| crystal | symmetry | system | functional | result | expt. |
|---|---|---|---|---|---|
| Ru2Pd5Ge2Si2 | P3m1 | - | MACE-MPA-0 (machine-learned potential) | mean atomic volume 15.5 Å3/atom | - |
| AuIn3 | C2/m, monoclinic | biaxial ε_∥ = -1.5%, (001) plane | PW91 | mean atomic volume 25.2 Å3/atom | - |
| CNH6F | - | free-standing 2D crystal | PBE | computed bandgap energy 5.04 eV | - |
| Be12Mn | I4/mmm | - | PET-OMat-S (machine-learned potential) | E_f -0.09 eV per atom | - |
| Mg2ZnS2Se | Cm, monoclinic | at the lattice parameters of Cd2ZnS2Se | LDA | mean nearest-neighbour (NN) spacing 2.410 Å; average nearest-neighbor distance at the 4-coordinate Mg site 2.508 Å | - |
| Sr4SeS3 | Pm-3m | - | MACE-MPA-0 (machine-learned potential) | mean atomic volume 28.7 Å3/atom | - |
| KSrI3 | P4/mbm | - | PET-OMAD-S (machine-learned potential) | modulus of rigidity (Hill average) 3.43 GPa; polycrystalline Young's modulus (Hill) 9.56 GPa; elastic stiffness constant C11 18.01 GPa; elastic stiffness constant C12 17.18 GPa; elastic stiffness constant C13 6.21 GPa; elastic stiffness constant C33 41.74 GPa | - |
| W3MoS8 | P-6m2, hexagonal | - | rVV10 | computed bandgap energy 0.81 eV | Mo0.25W0.75S2 (alloy, P63/mmc): band gap 2.27 eV (1 layer, 300 K, scanning tunnelling spectroscopy) |
| corundum-type chromic oxide | - | biaxial ε_∥ = +1%, (10-10) plane | PBEsol | mean atomic volume 9.4 Å3/atom | unstrained Cr2O3 (R-3c): volume 9.64 Å³/atom (diffraction) |
| PbB2GeO6 | R-3, rhombohedral | biaxial ε_∥ = -3%, (0001) plane | SevenNet-0 (machine-learned potential) | strain energy per atom 14.26 meV atom⁻¹; half-trace of the in-plane stress tensor (compression negative) -6.607 GPa | - |
| CsRbPtCl6 | F-43m | at 2 GPa | PBEsol | directionally averaged hole effective mass (harmonic mean) 2.572 m₀ | - |
| La6Rh4Co13 | Im-3m, cubic | - | PBE | computed gap between occupied and unoccupied bands at the sampled k-points (may overestimate the band gap, reported as 0 below 0.1 eV) 0.00 eV | - |
| Cs2PbSnBr6 | Fm-3m | +0.8% uniaxial strain along [001] | LDA | mean atomic volume 37.9 Å3/atom | - |
| Mg6SiSnGe | Imm2, orthorhombic | biaxial ε_∥ = +0.8%, (010) plane | PBE | mean atomic volume 23.5 Å3/atom | - |
| CdSiSe2 | P-6m2, hexagonal | -2% [0001] uniaxial strain | rev-vdW-DF2 | average transverse strain 0.729 % | - |
| Ga3AlPSb3 | Cm | - | PBE | E_f -0.20 eV per atom | - |
| CaBi2O6 | P4_2/mnm, tetragonal | - | MACE-MPA-0 (machine-learned potential) | modulus of rigidity (Hill average) 43.55 GPa; polycrystalline Young's modulus (Hill) 113.4 GPa; elastic stiffness constant C11 121.4 GPa; elastic stiffness constant C12 78.51 GPa; elastic stiffness constant C13 69.65 GPa; elastic stiffness constant C33 191.5 GPa | - |
| Hf2SnO6 | P-3m1 | - | r2SCAN | CBM effective mass 0.63 m₀ | - |
| GaAlO3 | R32, rhombohedral | under an applied pressure of 7.5 GPa | GW (G0W0 from PBE) | computed smallest direct gap 6.495 eV | GaAlO3 (alloy, R-3c): band gap 6.45 eV (film, XPS energy-loss onset) |
| sodium ferrite | C2/m, monoclinic | - | PBEsol | mean atomic volume 10.4 Å3/atom | NaFeO2 (Pna21): volume 13.60 Å³/atom (diffraction) |
| chromium niobate | I-4m2, tetragonal | under biaxial strain of +1% in the (110) plane, other dimensions fixed | LDA+U | total magnetic moment per atom 0.50 μB/atom | - |
| MgLaAlO4 | I4mm, tetragonal | - | SCAN | computed bandgap energy 3.18 eV | - |
| CSn3O8 | R3m, rhombohedral | - | r2SCAN | directionally averaged hole effective mass (harmonic mean) 4.286 m₀ | - |
| ZrTi9Ge6 | Amm2, orthorhombic | biaxial ε_∥ = -0.8%, (010) plane | PBEsol | longest Zr–X distance (X = first-shell neighbor) 3.238 Å; strain component in the direction normal to (010) 0.509 % | - |
| antimony | Im-3m, cubic | - | LDA | average DOS within approximately ±0.4 eV of the Fermi level 0.635 states/eV per atom | - |
| titanium tetrabromide | C2/c, monoclinic | biaxial ε_∥ = +2.4%, (001) plane | r²SCAN+D3(BJ) | CBM effective mass 4.20 m₀ | - |
| SiGe | P3m1, trigonal | - | GFN1-xTB (tight binding) | mean atomic volume 23.2 Å3/atom | - |
| hafnium monoboride | Fm-3m, cubic | at the lattice parameters of HfC | PBEsol | average DOS within approximately ±0.2 eV of the Fermi level 0.477 states/eV per atom; ⟨v_F⟩ 7.406 10⁵ m/s | - |
| PtNiSi2 | Pmc21 | +1.2% uniaxial strain along [010] | r2SCAN | average DOS within approximately ±0.2 eV of the Fermi level 0.251 states/eV per atom; strain energy per atom 1.247 meV atom⁻¹; uniaxial stress (tension positive) 2.327 GPa | - |
| ThGeSe | I4/mmm, tetragonal | -2.4% [100] uniaxial strain | r2SCAN | lattice parameter c 17.77 Å; ρ_calc 8.855 g/cm3; mean nearest-neighbour (NN) spacing 2.961 Å; d_min(Th–first shell) 3.018 Å; longest Th–X distance (X = first-shell neighbor) 3.182 Å; average transverse strain 0.665 % | unstrained ThGeSe (P4/nmm): density 8.75 g/cm³ (experimental density) |
| RbPb2PBr2 | P-6m2, hexagonal | biaxial ε_∥ = +1%, (0001) plane | PET-MAD-S 1.6 (machine-learned potential) | wavenumber of the lowest-lying optical phonon at the Brillouin zone centre (negative if imaginary) 28.26 cm^-1 | - |
| L12 NbCo3 | - | under an applied pressure of 7.5 GPa | PBEsol | mean atomic volume 11.2 Å3/atom | - |